First-principles data

compound	space group	system	method	remark	result	expt.
Y3PtNi2	P4/mmm	-	optB88-vdW	-	electronic DOS in a window of about ±0.2 eV centered on the Fermi energy 0.653 states/eV per atom	-
RbBa$_2$O$_6$At	R$\bar{3}$, no. 148	-	EV93	-	direction-averaged hole mass m$_h$ (harmonic mean) 2.220 m_e	-
CrC	Fm-3m	+1.6% biaxial strain in the (110) plane	hybrid DFT (HSE06)	-	lowest optical phonon frequency at Γ (imaginary shown as negative) 303.3 cm-1	-
Li3Sb	Fm-3m	+3.6% shear strain between [110] and [001]	SevenNet-0 (machine-learned potential)	without LO-TO splitting	highest optical phonon frequency at Γ 311 cm-1	-
rhenium triboride (ReB$_3$)	R$\bar{3}$m, no. 166	-	DFT (r2SCAN)	-	E$_{form}$ -0.12 eV per atom	-
HfZr2Ru3	P4/mmm	-	MS1	-	E$_{form}$ -0.78 eV per atom	-
GeSbS$_3$	R3m, no. 160	-	r²SCAN+rVV10	-	K$_0$ 39 GPa	-
hexagonal hafnium diboride	-	+2% strain along [1$\bar{1}$00], no Poisson relaxation	PET-OMAD-S (machine-learned potential)	-	lowest optical phonon frequency at Γ (imaginary shown as negative) 400.7 cm-1	-
lutetium disilicate (Lu$_2$Si$_2$O$_7$)	C2/m, no. 12	under an applied pressure of 8 GPa	r²SCAN-L	-	mean atomic volume 12.0 Å³/atom	Lu2Si2O7 (C2/m) at ambient pressure: volume 12.51 Å³/atom (293 K, diffraction)
CsLuSSe	R3m	-	DFT-PBEsol	-	lowest optical phonon frequency at Γ (imaginary shown as negative) 56.01 cm-1; isotropic average of the lattice thermal conductivity tensor at 300 K 2.897 W/m-K; κ$_{lat}$ ⊥ c at 300 K 3.405 W/m-K; c-axis κ$_{lat}$ at 300 K 1.880 W/m-K; κ$_l$,avg (300 K, no isotope scattering) 2.909 W/m-K	-
ZnWF6	P312	-	DFT (r2SCAN)	doubtful: a missing or small moment may come from starting with too little spin, or none	electronic DOS in a window of about ±0.2 eV centered on the Fermi energy 1.686 states/eV per atom	-
RbCsY$_2$Se$_4$	P$\bar{6}$m2, no. 187	-	DFT (r2SCAN)	-	total (electronic + ionic) dielectric constant 11.2	-
Mg$_6$SnAl	P4/mmm, no. 123	lattice parameters set to Mg$_6$GaAl values	optB88-vdW	doubtful: the k-mesh, or the interpolation on it, may be too coarse	electronic DOS in a window of about ±0.2 eV centered on the Fermi energy 0.413 states/eV per atom	-
Hf$_4$InGeN$_2$	P$\bar{6}$m2, no. 187	lattice parameters set to Hf$_4$InSnN$_2$ values	r²SCAN+SOC	-	electronic DOS in a window of about ±0.2 eV centered on the Fermi energy 0.363 states/eV per atom	-
Ti$_3$TaN	Pm$\bar{3}$m, no. 221	-	SG4	-	E$_{form}$ -0.78 eV per atom	-
TiRuGe	P$\bar{6}$2m, no. 189	-	DFT-PBEsol	-	E$_{form}$ -0.67 eV per atom	-
HfV$_3$Ga$_2$C$_2$	P3m1, no. 156	-	hybrid DFT (HSE06)	-	E$_{form}$ -0.62 eV per atom	-
Mg$_2$SeTe	P3m1, no. 156	under biaxial strain of -1% in the (0001) plane	DFT-PBEsol	-	mean atomic volume 29.3 Å³/atom	-
YScO3	R3c	-	DFT (r2SCAN)	-	mass per unit volume 4.706 g/cc; mean nearest-neighbour distance 2.099 angstrom; length of lattice vector a 5.563 angstrom; c 14.37 angstrom; mean Sc-site bond distance (CN = 6) 2.126 angstrom	YScO3 (perovskite, Pnma): density 4.931 g/cm³ (from unit-cell volume)
MgZn$_2$S$_2$Se	P3m1, no. 156	-	DFT-PBEsol	-	direction-averaged hole mass m$_h$ (harmonic mean) 0.340 m_e; Hill-averaged shear modulus G$_H$ 24.37 GPa; Young's modulus E in the Hill approximation 65.11 GPa; elastic tensor component C$_{11}$ 107.5 GPa; elastic tensor component C$_{12}$ 48.38 GPa	-
ZrMoS$_3$Te	P3m1, no. 156	under an applied pressure of 4 GPa	HSE06+D3(BJ)	-	magnetic moment per atom 0.15 μB per atom	-
NaGaIn$_2$Cl$_6$	R$\bar{3}$, no. 148	-	GW (G0W0 from HSE06)	-	theoretical band gap E$_g$ 4.91 eV	-
VZn$_2$Ga	P4/mmm, no. 123	-	HSE12s+SOC	without LO-TO splitting	highest optical phonon frequency at Γ 270 cm-1	-
Pd$_5$SiAs	P4/mmm, no. 123	-	DFT-PBEsol	-	mean atomic volume 14.9 Å³/atom	-